DFT results

Q: What does DFT (PBEsol) give for tetragonal barium metatitanate ((001) in-plane biaxial strain of +1%)?
A: The strain normal to the (001) plane is -1.222 %.

Q: What does DFT (PBE) give for Mg2Sn2As3 [R3m] (-3% biaxial strain in the (10-10) plane, other dimensions held)?
A: The density of states within about 0.2 eV of the Fermi level is 0.307 states/eV per atom, the energy relative to the unstrained cell is 14.15 meV/atom and the mean in-plane stress, positive in tension is -3.470 GPa.

Task: estimate the DFT (PBEsol) result for Ag3Al4 [Amm2].
Answer: density of states within about 0.2 eV of the Fermi level 0.296 states/eV per atom

Task: estimate the DFT (PBE) result for wurtzite InAs [P63mc].
Answer: volume 29.4 Å³/atom
Measurements on InAs (F-43m) find a volume of 27.79 Å³/atom (diffraction).

Q: What does DFT (PBE) give for Li2CdSiO4 [C2/m]?
A: The volume is 10.1 Å³/atom.
In the lab, Li2CdSiO4 (Pnma) shows a volume of 11.11 Å³/atom (diffraction).

Task: estimate the DFT (PBE) result for ordered Ge1.5Si1.5N4 [P-6] ((0001) in-plane biaxial strain of -0.75%) (remark: doubtful).
Answer: hole mass (harmonic mean over directions) 1.482 m_e

Q: What does DFT (PBEsol) give for LiAsF6 [R-3] (-2% uniaxial strain along [11-20])?
A: The energy relative to the unstrained cell is 0.585 meV/atom and the uniaxial stress, positive in tension is -0.605 GPa.

Task: estimate the DFT (PBE) result for cotunnite-type barium difluoride (remark: without LO-TO splitting).
Answer: highest zone-center phonon frequency 319 cm-1
In the lab, BaF2 (fluorite, Fm-3m) shows a highest zone-centre phonon of 240.9 cm⁻¹ (single crystal, 300 K, Raman spectroscopy).

Q: What does PBE+D3(BJ) give for ordered W0.5Mo0.5Te2 [Pm]?
A: The density of states within about 0.4 eV of the Fermi level is 0.334 states/eV per atom.

Q: What does PW91 give for B2AsSb [P3m1] (remark: without LO-TO splitting)?
A: The highest zone-center phonon frequency is 649 cm-1.

Q: What does DFT (PBEsol) give for Ga3SbAs2 [P3m1]?
A: The elastic constant C44 is 32.93 GPa.

Q: What does DFT (PBEsol) give for MnFeGa [P63/mmc]?
A: The largest spin moment on one atom is 2.282 μB.

Task: estimate the DFT (PBE) result for CsSnClI2 [Pmmm] (remark: without LO-TO splitting).
Answer: highest zone-center phonon frequency 110 cm-1

Q: What does DFT (PBEsol) give for ordered Mg0.5Zn0.5Se [R-3m]?
A: The volume is 19.3 Å³/atom.

Q: What does WC give for Ba2ZnWO6 (barium zinc tungstate) [Fm-3m] (uniaxially strained by -1.2% along [110]) (remark: doubtful)?
A: The mean electron effective mass is 1.41 m_e.

Task: estimate the DFT (PBE) result for ordered Hf0.5Zr0.5O2 [P-4m2] (uniaxially strained by +1.6% along [001]).
Answer: mean transverse strain -0.147 %

Task: estimate the revPBE result for ordered Sn0.5Ge0.25Si0.25 [I212121].
Answer: formation energy 0.10 eV/atom

Task: estimate the PET-OMat-S (machine-learned potential) result for YZrPt4 [F-43m].
Answer: formation energy -0.94 eV/atom

Q: What does HSE03 give for BiSbSe2Te [R3m]?
A: The calculated band gap is 0.59 eV.
When BiSbSe2Te (tetradymite solid solution, R-3m) is measured, the band gap is 0.3 eV (77 K, scanning tunneling spectroscopy).

Q: What does optB88-vdW give for CoNiAl2 [Fm-3m]?
A: The bulk modulus is 164 GPa.

Q: What does hybrid DFT (HSE06) give for ZrMoS4 [P2/m]?
A: The net magnetic moment is 0.33 μB/atom.

Task: estimate the MACE-MPA-0 (machine-learned potential) result for MnTiAsBi [P3m1].
Answer: volume 20.1 Å³/atom

Q: What does DFT (r2SCAN) give for fluorite-type tin(IV) oxide [Fm-3m] (in the ZrO2 lattice)?
A: The bulk modulus is 216 GPa.
When unstrained SnO2 (P42/mnm) is measured, the bulk modulus is 205 GPa.

Q: What does DFT (PBEsol) give for cubic perovskite potassium trifluoromanganate [Pm-3m] (in the RbMnF3 lattice)?
A: The largest spin moment on one atom is 4.482 μB.
In the lab, unstrained KMnF3 (perovskite, Pm-3m) shows an ordered moment of 5 μB (for Mn).

Task: estimate the DFT-LDA result for gray selenium (Se).
Answer: shear modulus (Hill average) 26.16 GPa, Young's modulus (Hill average) 64.13 GPa, elastic constant C11 53.23 GPa, elastic constant C12 15.16 GPa and elastic constant C13 35.14 GPa
When it is measured, the shear modulus is 6.46 GPa (gray), the Young's modulus is 23.4 GPa (trigonal, isotropic value calculated from elastic data), the C11 is 18.6 GPa (trigonal, single crystal, 298 K), the C12 is 7.1 GPa (hexagonal, single crystal, 300 K) and the C13 is 26.2 GPa (hexagonal, single crystal, 300 K).

Task: estimate the DFT (PBEsol) result for MnFe2Ni9 [Cmmm].
Answer: lattice constant a 4.945 Å, lattice constant b 14.83 Å, lattice constant c 3.497 Å, density 8.999 g/cm³, mean distance to the nearest neighbour 2.456 Å and shortest distance from Ni to its first shell of neighbours 2.449 Å

Task: estimate the B3LYP result for NiAs-type manganese monoselenide.
Answer: calculated band gap 2.08 eV
Measurements on MnSe (NaCl type, Fm-3m) find a band gap of 2.5 eV.

Q: What does DFT (PBE) give for ordered Hf0.5Ti0.5Si2 [Amm2]?
A: The longest distance from Si to its first shell of neighbours is 2.803 Å.

Task: estimate the DFT (r2SCAN) result for NaSb [P21/c] ((100) in-plane biaxial strain of -1.6%).
Answer: lattice constant a 6.822 Å, lattice constant b 6.235 Å, lattice constant c 12.28 Å, density 4.121 g/cm³, mean distance to the nearest neighbour 3.027 Å and shortest distance from Na to its first shell of neighbours 3.194 Å
Experimentally, NaSb (P21/c) has a = 6.8, b = 6.34, c = 12.48 Å (experimental cell quoted from Crystal Structures 1, on the paper's own axes). Experimentally, unstrained NaSb (monoclinic, P21/c) has a density of 4.03 g/cm³ (calculated density).

Task: estimate the DFT (PBEsol) result for Fe3Pt2Ni3 [P4mm] ([110] axis strained by -4.5%, remaining dimensions unchanged).
Answer: mean distance to the nearest neighbour 2.445 Å, shortest distance from Fe to its first shell of neighbours 2.445 Å and longest distance from Fe to its first shell of neighbours 2.641 Å

Q: What does DFT (r2SCAN) give for zinc-blende niobium(III) nitride?
A: The volume is 13.4 Å³/atom.
As measured, NbN (Fm-3m) has a volume of 10.50 Å³/atom (diffraction).

Task: estimate the optB88-vdW result for Mo4SSe7 [P3m1] (+1.6% biaxial strain in the (0001) plane).
Answer: hole mass (harmonic mean over directions) 0.922 m_e